Calculated properties

* bronze-phase TiO<sub>2</sub>, +0.75% biaxial strain in the (100) plane: GFN1-xTB (tight binding) calculated band gap 2.1 eV; vs experiment: TiO2 (TiO2 (B), C2/m): band gap 3.0 eV (n-type)
* SiSn (Imm2), +1.2% biaxial strain in the (001) plane: revTPSS calculated band gap 0.0 eV
* Ta<sub>2</sub>O<sub>5</sub> (Cmmm, #65): hybrid DFT (HSE06) calculated band gap 3.6 eV; vs experiment: Ta2O5 (phase not stated): band gap 3.9 eV
* FeCo<sub>2</sub>PtB<sub>4</sub> (Pm, #6), on the lattice of FeCo2NiB4: DFT (PBE) calculated band gap 0.0 eV
* Sb<sub>4</sub>Se<sub>3</sub>Te<sub>3</sub>, two-dimensional (2D) nanosheet: rSCAN calculated band gap 0.4 eV
* DyZnPO (R-3m, #166): DFT (PBE) calculated band gap 0.0 eV
* Zr3CN2 (I4/mmm): r²SCAN+rVV10 calculated band gap 0.0 eV
* cubic Sr<sub>2</sub>ZnMoO<sub>6</sub>, -1% uniaxial strain along [001]: DFT-LDA calculated band gap 1.9 eV; vs experiment: unstrained Sr2ZnMoO6 (I4/m): band gap 2.7 eV (powder, diffuse reflectance)
* ZrHf<sub>2</sub>Si<sub>2</sub>Ge (Cmmm, #65), at 15 GPa: DFT (r2SCAN) calculated band gap 0.0 eV
* GeSiSb<sub>2</sub> (R3m, #160): DFT-LDA calculated band gap 0.0 eV
* In<sub>4</sub>N<sub>3</sub>P (P-43m, #215): optB88-vdW calculated band gap 0.0 eV
* CuInGeS4 (I-4), -2.4% biaxial strain in the (001) plane: GLLB-SC calculated band gap 2.4 eV
* Ge<sub>2</sub>ScGaTe<sub>5</sub> (P3m1, #156): rSCAN calculated band gap 0.0 eV
* In<sub>2</sub>GeSiO<sub>7</sub> (Cm, #8), -1% biaxial strain in the (001) plane: PBE+D3(BJ) calculated band gap 2.6 eV
* m-ZrO<sub>2</sub>, -0.5% biaxial strain in the (010) plane: HSE06@PBE calculated band gap 5.5 eV; vs experiment: unstrained ZrO2 (P21/c): band gap 5.5 eV
* SnZrTiS<sub>6</sub>, two-dimensional (2D) nanosheet: DFT (r2SCAN) calculated band gap 0.8 eV
* CaSrZr<sub>2</sub>O<sub>6</sub> (Pmm2, #25): r²SCAN+rVV10 calculated band gap 3.9 eV
* Bi<sub>2</sub>O<sub>5</sub> (Cmmm, #65): DFT (r2SCAN) calculated band gap 0.0 eV
* In<sub>2</sub>GaAlP<sub>4</sub> (Cm, #8): HSEsol calculated band gap 2.0 eV; vs experiment: Al0.25Ga0.25In0.5P (alloy, F-43m): band gap 2.25 eV (disordered alloy, at direct-indirect crossover composition)
* Zr<sub>2</sub>InC MAX phase, +2% biaxial strain in the (0001) plane, other dimensions held: DFT (r2SCAN) calculated band gap 0.0 eV
* KLaRu<sub>2</sub>O<sub>6</sub> (Amm2, #38), +1.5% biaxial strain in the (001) plane: r²SCANh calculated band gap 0.0 eV
* CoNi2Cu2 (R3m), +1% biaxial strain in the (0001) plane: DFT (PBE) calculated band gap 0.0 eV
* rosiaite-type PbSb<sub>2</sub>O<sub>6</sub>, at 3 GPa: HSE06@PBE calculated band gap 3.0 eV; vs experiment: PbSb2O6 (P-31m) at ambient pressure: band gap 3.54 eV (powder, UV-vis diffuse reflectance)
* Ta3SbO10 (Pm): PBE0@PBE calculated band gap 4.0 eV
* Co2PtPdSi2 (P-4m2), +3% uniaxial strain along [001]: revPBE calculated band gap 0.0 eV
* Al<sub>2</sub>S<sub>3</sub> (R-3, #148), on the lattice of Cr2S3: DFT (PBEsol) calculated band gap 2.1 eV; vs experiment: unstrained Al2S3 (wurtzite): band gap 4.1 eV (298 K)
* AgCuO (Cmcm, #63): PBE0 calculated band gap 2.7 eV
* SnSe, sheet: HSE06@PBE calculated band gap 1.1 eV
* BaCaTi2O6 (Cm), on the lattice of BaSrTi2O6: WC calculated band gap 2.2 eV
* SnSi<sub>2</sub>O<sub>6</sub> (C222, #21), +3% biaxial strain in the (100) plane, other dimensions held: HSE06@PBE calculated band gap 4.6 eV
* Hf<sub>3</sub>Si<sub>3</sub>N<sub>8</sub> (R3, #146): B3LYP calculated band gap 4.4 eV
* marcasite-type FeSe<sub>2</sub> (Pnnm, #58): DFT (PBEsol) (remark: doubtful: the k-points may have missed a band edge, or a crossing of bands) calculated band gap 0.4 eV; vs experiment: band gap 1.0 eV (orthorhombic)